Crystal	Space group	System	Method	Remark	Result	observed
cubic SrCdYTaO6	F-43m	-	PBEsol+SOC	-	harmonic average of the effective mass of holes over crystal directions 0.600 mₑ	-
trigonal barium niobium titanium oxide (Ba3Nb2TiO9)	P-3m1	P = 5 GPa	r2SCAN meta-GGA	-	volumetric change -2.589 %	-
orthorhombic Cu2HgSiO4	Pmn2_1	uniaxially strained by -2.25% along [010]	MACE-MPA-0 (machine-learned potential)	-	atomic volume 12.5 Å³ per atom	-
Ge2SiN4	Fd-3m	-2.25% biaxial strain in the (001) plane, other dimensions held	GGA-PBEsol	-	lowest optical-branch frequency at the BZ center (negative for an imaginary mode) 144.0 1/cm; relative permittivity εr (electronic contribution, averaged over directions) 6.081; polarization-averaged long-wavelength refractive index 2.466	-
monoclinic BaPbHgO2Cl2	Cm	-	r2SCAN meta-GGA	-	Hill shear modulus 14.64 GPa; Hill-averaged Young's modulus 38.67 GPa; Poisson's ratio (Hill) 0.320; aggregate compressional wave velocity VP 2.918 km/s; vt (polycrystal) 1.500 km/s	-
LaLi3Al2	P6/mmm	+1% uniaxial strain along [11-20], other dimensions held	HSE06 hybrid DFT	-	calculated band gap 0.00 eV	-
V2Rh	I4/mmm	-	BEEF-vdW	-	formation energy from the elements -0.24 eV/atom	-
monoclinic hafnium titanium selenide (HfTi2Se6)	C2/m	(001) in-plane biaxial strain of -2.4%	r2SCAN meta-GGA	-	average DOS within approximately ±0.2 eV of the Fermi level 0.074 states/eV per atom; energy relative to the unstrained structure 7.152 meV atom⁻¹; mean in-plane stress σ∥ (positive = tensile) -1.917 GPa	-
Ta5Cr4	I4/mmm	on the lattice of Ta5W4	r2SCAN meta-GGA	-	nearest-neighbor distance averaged over all atoms 2.733 angstrom; avg. NN distance at the Cr site (8 neighbors) 2.752 angstrom	-
tetragonal iron trigallide	P4_2/mnm	uniaxially strained by -0.75% along [100]	DFT-LDA	-	calculated band gap 0.43 eV	-
tetragonal AgInGeS4	I-4	-	WC	-	formation energy from the elements -0.40 eV/atom	-
alpha-magnesium sesquicarbide	-	-	r2SCAN meta-GGA	-	atomic volume 12.5 Å³ per atom	-
hexagonal Ga4SbAs3	P6_3mc	-	r2SCAN meta-GGA	-	bulk modulus 67 GPa	-
L12 Pd3Sn	-	(111) in-plane biaxial strain of +3%	GGA-PBEsol	-	atomic volume 16.2 Å³ per atom	unstrained Pd3Sn (Pm-3m): volume = 15.61 Å³/atom (diffraction)
C6H6In2F2O4	P-1	at 0.5 GPa	HSE06+D3	doubtful	harmonic average of the effective mass of holes over crystal directions 3.562 mₑ	-
monoclinic magnesium orthostannate	C2/m	-	GGA-PBEsol	-	calculated direct gap Eg,dir 2.760 eV	-
Sc5Co	C2/m	-0.5% biaxial strain in the (001) plane	PET-OMat-S (machine-learned potential)	-	energy relative to the unstrained structure 0.385 meV atom⁻¹; mean in-plane stress σ∥ (positive = tensile) -0.581 GPa	-
rhombohedral K4CdAsP	R3m	-	r2SCAN meta-GGA	-	formation energy from the elements -0.51 eV/atom	-
orthorhombic Ba2VO3H	Immm	P = 3 GPa	r2SCAN meta-GGA	doubtful: the result may have an error that comes from the set-up or the analysis	largest atomic spin magnetic moment 1.467 μ_B	-
cubic beryllium osmium germanide (Be4OsGe)	F-43m	-	HSE06 hybrid DFT	doubtful: it includes the strain energy of another functional's geometry	formation energy from the elements -0.24 eV/atom	-
rhombohedral iron germanide (Fe3Ge2)	R-3m	moments aligned in the same direction	r2SCAN meta-GGA	-	average DOS within approximately ±0.2 eV of the Fermi level 0.461 states/eV per atom; degree of spin polarisation around EF -10.56 %; largest atomic spin magnetic moment 2.427 μ_B	-
CoFe	C2/m	-	RPA@PBEsol	doubtful: it includes the strain energy of another functional's geometry	formation energy from the elements 0.23 eV/atom	-
SrMgAuSi2	I-4m2	-	r²SCAN+rVV10	-	atomic volume 20.2 Å³ per atom	-
In3GaPAs3	Cm	-2% biaxial strain in the (001) plane	r2SCAN meta-GGA	-	energy relative to the unstrained structure 7.469 meV atom⁻¹; mean in-plane stress σ∥ (positive = tensile) -2.290 GPa	-
triclinic magnesium cadmium zinc oxide (MgCd2Zn2O5)	P1	(001) in-plane biaxial strain of -3%	GGA-PBEsol	doubtful: it relaxed to a cell whose proportions differ from the given one's by over 8%	electron effective mass 0.11 mₑ	-
hexagonal Zr4HfSiN2	P-6m2	-	GGA-PBEsol	-	lowest optical-branch frequency at the BZ center (negative for an imaginary mode) 43.44 1/cm	-
triclinic C6H6BIO2	P-1	P = 0.5 GPa	r2SCAN meta-GGA	-	calculated direct gap Eg,dir 3.611 eV	-
hexagonal Ta6SiC2	P-6	-	MS-B86bl	-	formation energy from the elements -0.16 eV/atom	-
tetragonal intermetallic Y2HgAl	P4/mmm	-	DFT-LDA	-	calculated band gap 0.00 eV	-
cubic intermetallic Ti6RuBi	Pm-3	P = 6 GPa	rMS-RPBEl	-	atomic volume 16.4 Å³ per atom	-
Nb3TaMo4	P4/mmm	-	r2SCAN meta-GGA	-	atomic volume 16.7 Å³ per atom	-
rhombohedral barium vanadium hydride (BaVH6)	R-3	-	optB88-vdW+SOC	-	average DOS within approximately ±0.2 eV of the Fermi level 0.634 states/eV per atom; largest atomic spin magnetic moment 1.051 μ_B; maximum absolute site-resolved orbital moment m_orb 0.058 μ_B	-